DFT (r2SCAN) gives hexagonal TaRhGe in P6̄m2, no. 187 a plasma energy ħω_p of 3.00 eV, an rms Fermi velocity ⟨v_F²⟩^(1/2) of 5.27 ×10⁵ m/s, a ρλ of 30.0 ×10⁻¹⁶ Ω m², a minimum unscreened plasma frequency of 2.53 eV, a maximum plasma frequency of 3.21 eV and a product of resistivity and electron mean free path along the most favourable axis of 27.4 ×10⁻¹⁶ Ω m². hybrid DFT (HSE06) gives orthorhombic BaLaNiTe₃ in Cmcm, no. 63 a computed min. direct gap of 1.25 eV. r2SCAN+U+rVV10 predicts that monoclinic HoCrBr₆ in C2, no. 5 has a mean atomic volume of 30.1 Å3/atom. r2SCAN+rVV10 predicts that tetragonal NiGe₄ in P4/mmm, no. 123 has a number of electrons in occupied 3d states per Ni atom of 8.8, a mean energy of the filled nickel 3d states measured from the Fermi level of -2.85 eV, a number of electrons in occupied 4s states per Ge atom of 1.5, a mean energy of the filled germanium 4s states measured from the Fermi level of -8.79 eV, a number of electrons in occupied 4p states per Ge atom of 2.6 and a mean energy of the filled germanium 4p states measured from the Fermi level of -4.33 eV. DFT (r2SCAN) gives orthorhombic Sc₂PtAl in Pmm2, no. 25 a plasma energy ħω_p of 3.82 eV, an rms Fermi velocity ⟨v_F²⟩^(1/2) of 5.38 ×10⁵ m/s, a ρλ of 18.7 ×10⁻¹⁶ Ω m², a minimum unscreened plasma frequency of 2.06 eV, a maximum plasma frequency of 5.22 eV and a product of resistivity and electron mean free path along the most favourable axis of 10.9 ×10⁻¹⁶ Ω m². DFT (r2SCAN) gives orthorhombic PdAg₂S in Cmcm, no. 63 a Pd 4d contribution to N(EF) in states per eV per Pd atom of 0.14, an Ag 4d contribution to N(EF) in states per eV per Ag atom of 0.012 and a S 3p contribution to N(EF) in states per eV per S atom of 0.10. DFT (r2SCAN) predicts that orthorhombic Ni₅Al₂ in Cccm, no. 66 has an imaginary part of the dielectric constant due to interband transitions at 0.5 eV of 105, an imaginary part of the dielectric constant due to interband transitions at 0.75 eV of 62, an imaginary part of the dielectric constant due to interband transitions at 1 eV of 46, an imaginary part of the dielectric constant due to interband transitions at 1.25 eV of 38, an imaginary part of the dielectric constant due to interband transitions at 1.5 eV of 31 and an imaginary part of the dielectric constant due to interband transitions at 2 eV of 19. DFT (r2SCAN) predicts that trigonal Y₂Pd₃PtIn₂ in P3m1, no. 156 has a perceptual lightness L* of 73, an a* (CIELAB colour) of 6, a colour coordinate b* of 6 and a chroma in the CIE L*a*b* colour space of 9. DFT (r2SCAN) predicts that Mo2CoB2 in Immm has an avg. Bader vol. (Mo) of 12.3 Å3, an avg. Bader vol. (Co) of 10.1 Å3 and an avg. Bader vol. (B) of 8.0 Å3. r2SCAN+rVV10 predicts that tetragonal CsAuI₂Br in I4/mmm, no. 139 has a shortest Au–Br distance of 2.46 Å, a shortest Au–I distance of 2.68 Å and a shortest Cs–I distance of 4.07 Å. DFT (r2SCAN) predicts that tetragonal Eu₂SiO₃Cl₂ in I4/m, no. 87 has a mean atomic volume of 18.4 Å3/atom. Experiment gives it a volume of 18.63 Å³/atom (diffraction). DFT (r2SCAN) gives monoclinic Sr₂AgPtO₆ in P2₁/c, no. 14 an Ag 4d contribution to N(EF) in states per eV per Ag atom of 0.24, a Sr 4d contribution to N(EF) in states per eV per Sr atom of 0.065, a Pt 5d contribution to N(EF) in states per eV per Pt atom of 1.32 and an O 2p contribution to N(EF) in states per eV per O atom of 0.42.